Calculated properties

Crystal; Symmetry; System; Method; Remark; Result; experiment
trigonal S8Sn3Ti; No. 156; -; TASK; -; "calculated widest gap near the Fermi level 1.034 eV; calculated gap between filled and empty levels 1.034 eV"; -
Ga4AlAs5; I-4m2; neutral Ga-on-Al antisite, 50-atom cell; DD-RSH-CAM; -; "calculated widest gap near the Fermi level 1.628 eV; calculated gap between filled and empty levels 1.628 eV"; Al0.2Ga0.8As (alloy, F-43m): band gap 1.7 eV (film, host layers of quantum well solar cell)
Ag2CdGeS4; Pmn21; -; LDA; -; "calculated widest gap near the Fermi level 0.442 eV; calculated gap between filled and empty levels 0.442 eV"; Ag2CdGeS4 (Pna21): band gap 2.32 eV (UV/vis/NIR diffuse reflectance)
rhombohedral BaBiO6SbSr; No. 146; La substitutional on Ba, 1 of 4 replaced; HSE06; -; "calculated widest gap near the Fermi level 2.824 eV; calculated gap between filled and empty levels 0.000 eV"; -
tetragonal CuLa2LiO2S2; No. 115; Mg substitutional on Cu, 1 of 4 replaced; SG4; -; "calculated widest gap near the Fermi level 2.109 eV; calculated gap between filled and empty levels 0.000 eV"; -
In2Al3P2As3; Cm; neutral Al vacancy (next to 2 As and 2 P), 30-atom cell; PBEsol; -; "calculated widest gap near the Fermi level 0.984 eV; calculated gap between filled and empty levels 0.000 eV"; -
Na2PbMnCl6; R3; -; MGGAC; -; "calculated widest gap near the Fermi level 3.853 eV; calculated gap between filled and empty levels 3.853 eV"; -
tetragonal Br4HgLi2; No. 121; -; HSE06; -; "calculated widest gap near the Fermi level 3.658 eV; calculated gap between filled and empty levels 3.658 eV"; -
wurtzite-stannite CdGeLi2S4; -; neutral Cd-site vacancy, 32-atom host supercell; r2SCAN+D3(BJ)-ATM; -; "calculated widest gap near the Fermi level 2.204 eV; calculated gap between filled and empty levels 0.395 eV"; undoped CdGeLi2S4 (Pmn21): band gap 3.15 eV
rhombohedral BiI6InNa2; No. 146; -; RS-DDH; -; "calculated widest gap near the Fermi level 2.655 eV; calculated gap between filled and empty levels 2.655 eV"; -
monoclinic Mg3Nb2O8; No. 12; -; DSH; -; "calculated widest gap near the Fermi level 7.661 eV; calculated gap between filled and empty levels 7.661 eV"; -
tetragonal AgBaFSe; No. 129; Sr substitutional on Ba, 1 of 8 replaced; HSE06; -; "calculated widest gap near the Fermi level 2.203 eV; calculated gap between filled and empty levels 2.203 eV"; -
trigonal Mo2S5Te3W2; No. 156; -; HSEsol; -; "calculated widest gap near the Fermi level 0.441 eV; calculated gap between filled and empty levels 0.441 eV"; -
orthorhombic calcium orthostannate; No. 55; Te substitutional on Sn, 1 of 8 replaced; HSE12; -; "calculated widest gap near the Fermi level 2.942 eV; calculated gap between filled and empty levels 2.942 eV"; undoped Ca2SnO4 (Pbam): band gap 5.05 eV
tetragonal strontium orthostannate; No. 138; -; HISS; -; "calculated widest gap near the Fermi level 5.553 eV; calculated gap between filled and empty levels 5.553 eV"; Sr2SnO4 (Cmce): optical gap 4.6 eV (roughly, at an unstated temperature, by optical absorption)
tetragonal Al2GeN4Zn; No. 121; Bi substitutional on Zn, 1 of 5 replaced; r2SCAN0; doubtful: the cell isn't fully relaxed; "calculated widest gap near the Fermi level 2.479 eV; calculated gap between filled and empty levels 0.000 eV; net spin moment of the cell 0.250 μB; largest spin moment on one atom 0.025 μB"; -
cubic AlCoCuTa; No. 216; Ir substitutional on Co, 1 of 8 replaced; PBEsol0; -; "calculated widest gap near the Fermi level 0.976 eV; calculated gap between filled and empty levels 0.976 eV"; -
rhombohedral BaCr2O8Tl2; No. 166; neutral O-site vacancy (2-fold site), 26-atom host supercell; HSE06; doubtful; calculated widest gap near the Fermi level 2.438 eV; -
cubic H6KRuY; No. 216; Ba substitutional on K, 1 of 8 replaced; HSE06; -; "calculated widest gap near the Fermi level 3.485 eV; calculated gap between filled and empty levels 0.000 eV"; -
GaS; R-3m; -; GW (G0W0 from PBE); -; "calculated widest gap near the Fermi level 2.486 eV; calculated gap between filled and empty levels 2.486 eV"; GaS (3-layer polytype, R-3m): band gap 2.55 eV (film, room-temperature photoluminescence)
Si3As4; P-43m; -; LDA; -; "calculated widest gap near the Fermi level 0.351 eV; calculated gap between filled and empty levels 0.351 eV"; -
trigonal S6Se2Sn3Ti; No. 156; neutral interstitial Li, 36-atom host supercell; HSE06+D3(BJ); -; "calculated widest gap near the Fermi level 0.727 eV; calculated gap between filled and empty levels 0.000 eV"; -
rhombohedral AgBiCl6Li2; No. 146; neutral Li self-interstitial, 30-atom host supercell; GW (G0W0 from r2SCAN); -; "calculated widest gap near the Fermi level 2.537 eV; calculated gap between filled and empty levels 2.537 eV"; -
thortveitite-type scandium disilicate; -; vanadium substitutional on Si, 1 of 8 replaced; HSE06; -; "calculated widest gap near the Fermi level 3.055 eV; calculated gap between filled and empty levels 3.055 eV; net spin moment of the cell 1 μB; largest spin moment on one atom 0.788 μB"; -